crystal & space group & case & method & calculated bandgap [eV] & observed \\
\hline
AlIn2N2As & No. 156 & - & hybrid DFT (HSE06) & 0.00 & - \\
C2Cl4N3P & No. 63 & at 4 GPa & rVV10 & 3.20 & - \\
Co4Mn2SiGe & No. 123 & - & MVS & 0.00 & - \\
Sn4Co2Y3 & No. 174 & - & hybrid DFT (HSE06) & 0.00 & - \\
C18H10Cl2O2S2 & No. 2 & at 8 GPa & DFT (LDA) & 0.97 & C18H10Cl2O2S2 (P-1) at ambient pressure: optical gap = 2.08 eV (295 K, optical spectroscopy) \\
Sr2Ge3O8 & No. 12 & - & evGW0@r2SCAN & 5.30 & - \\
ScBr2I & C2/m & +2.4% biaxial strain in the (001) plane & HSE06+D3 & 3.70 & - \\
ScHf3C2Te2 & P3m1 & - & hybrid DFT (HSE06) & 0.00 & - \\
NiBaCl6 & No. 166 & - & M06-SX & 1.53 & - \\
Ni4Ca7Sr & No. 1 & +1.5% biaxial strain in the (100) plane & HSE12s & 0.00 & - \\
Sc6Ni2Ru3 & Immm & - & SOGGA & 0.00 & - \\
manganese chloride (MnCl2) & No. 125 & - & hybrid DFT (HSE06) & 4.37 & - \\
Sn2Ag3Co3 & No. 115 & - & DFT (r2SCAN) & 0.00 & - \\
CdAu2SiSe3Te & No. 8 & at 0.5 GPa & AK13 & 0.71 & - \\
Si3CSe8 & No. 5 & - & r2SCAN+D3(BJ) & 1.77 & - \\
Ni6Ga2Al & C2/m & - & hybrid DFT (HSE06) & 0.00 & - \\
Tl4CuIr3La2 & No. 115 & - & hybrid DFT (HSE06) & 0.00 & - \\
MgTl2Br2Cl2 & No. 139 & - & hybrid DFT (HSE06) & 4.46 & - \\
RbSeO2F & No. 11 & -0.8% biaxial strain in the (001) plane & DFT (PBEsol) & 3.28 & - \\
PdMnYGe2 & No. 119 & on the lattice of YMnNiGe2 & DFT (PBEsol) & 0.00 & - \\
trigonal silver fulminate (AgNCO) & R-3 & - & DFT (LDA) & 2.88 & - \\
Mn2PbMgTe4 & No. 160 & on the lattice of MgHgMn2Te4 & DFT (PBEsol) & 0.00 & - \\
CSe2 & Pbcn & at 4 GPa & PBE0 & 2.45 & - \\
CuBS2 & No. 122 & -1.6% biaxial strain in the (100) plane & mTASK & 2.31 & unstrained CuBS2 (I-42d): band gap = 3.61 eV (powder, UV-Vis diffuse reflectance) \\